YTl3I6 (space group R3)
functional: HSE06 hybrid DFT
calculated Eg^dir: 3.71 eV

Co2CuS3 (space group C2221)
functional: r2SCAN meta-GGA
cell volume per atom: 17.3 Å3/atom

double perovskite ReMnSr2O6
functional: r2SCAN+rVV10
cell volume per atom: 12.4 Å3/atom

CdSc3N (space group Pm-3m)
functional: GGA-PBE
E_f: -0.99 eV/atom

Rb4RaPu3O12 (space group Cm)
functional: r2SCAN+rVV10
maximum local magnetic moment: 1.87 μ_B
μ_0M_s: 0.00 T
energy of the lowest non-ferromagnetic order relative to the ferromagnetic state: -7 meV per magnetic atom

Mn2YH4 (space group I41/a)
functional: r2SCAN meta-GGA
E_f: -0.29 eV/atom

Mn7Li15SbO24 (space group C2)
functional: r2SCAN+U
cell volume per atom: 8.6 Å3/atom

LuCsBr3 (space group P63/mmc)
functional: r2SCAN meta-GGA
magnetic moment per atom: 0.00 Bohr magnetons per atom

MnCoSb (space group R-3m)
functional: r2SCAN meta-GGA
E_f: -0.08 eV/atom

Co4FeTiGe2 (space group R-3m)
functional: r2SCAN meta-GGA
cell volume per atom: 11.9 Å3/atom

FeCoRb2O4 (space group C2)
functional: r2SCAN+U
density: 4.41 g/cm^3
E_hull (compound itself excluded from the hull): -3 meV atom⁻¹

PbCdTe2 (space group P212121)
functional: r2SCAN+rVV10
E_f: -0.43 eV/atom

CoSc2C3 (space group Amm2)
functional: r2SCAN meta-GGA
cell volume per atom: 10.9 Å3/atom

BiLaK2Te4 (space group P2/m)
functional: HSE06+D3
magnetic moment per atom: 0.00 Bohr magnetons per atom

Dy4MgSb5 (space group I4/m)
functional: r2SCAN meta-GGA
E_f: -1.11 eV/atom

Nd4N2Se3 (space group C2/c)
functional: r2SCAN meta-GGA
density: 6.43 g/cm^3
E_hull (compound itself excluded from the hull): -28 meV atom⁻¹

calcium metaborate (space group C2/c)
functional: GGA-PBE
density: 2.61 g/cm^3
E_hull (compound itself excluded from the hull): 17 meV atom⁻¹
E_coh: 6.55 eV/atom
measured: CaB2O4 (calciborite, Pccn): density 2.89 g/cm³ (calculated from X-ray cell)

CuCo2O3 (space group P-3m1)
functional: r2SCAN+U
E_f: -1.00 eV/atom

CsGeIO6 (space group P312)
functional: r2SCAN+rVV10
cell volume per atom: 16.5 Å3/atom

Ti2LuSe4 (space group C2/m), j: 0.5, double counting: fixed, kelvin: 600
functional: PBEsol+DMFT at 600 K with J = 0.5 eV and a fixed double counting
spectral weight on magnetic ions normalised to the total at the poorer edge of the DMFT energy gap, assigned 0 if there is no gap or a broad band sets it: 0.0 %

lithium ferrite (space group F-43m)
functional: r2SCAN+U
density: 4.64 g/cm^3
E_hull (compound itself excluded from the hull): 49 meV atom⁻¹
measured: Li0.5Fe2.5O4 (P4332): density 4.75 g/cm³ (ordered structure, x-ray)

Ag2Na2F9 (space group C2)
functional: r2SCAN meta-GGA
cell volume per atom: 14.2 Å3/atom

cobalt chloride (space group Fm-3m)
functional: r2SCAN+rVV10
cell volume per atom: 18.7 Å3/atom
measured: CoCl2 (R-3m): volume 21.09 Å³/atom (diffraction)

NiSr2Ba2O5 (space group R-3m)
functional: r2SCAN+U
density: 5.87 g/cm^3
E_hull (compound itself excluded from the hull): 166 meV atom⁻¹